First-principles data

With SevenNet-l3i5 (machine-learned potential), we obtain for Y6Al2O in Fm-3m a ΔE_f of -0.87 eV/atom. Calculations on HgAs₂ (mercury arsenide) in Fmmm, No. 69 with DFT-LDA (remark: doubtful: it includes the strain energy of another functional's geometry) yield a ΔE_f of 0.35 eV/atom. Experiment gives BaSi2 (Pnma) a formation enthalpy of -140 kJ/mol (powder, Knudsen effusion vapour pressures). With RPA@r2SCAN, we obtain for BaSi₂ (barium silicide) in P6/mmm, No. 191 (remark: doubtful: it includes the strain energy of another functional's geometry) a ΔE_f of -0.34 eV/atom. With DFT (PBEsol), we obtain for Al₄CoAs₄Se in R3m, No. 160 a ΔE_f of -0.32 eV/atom.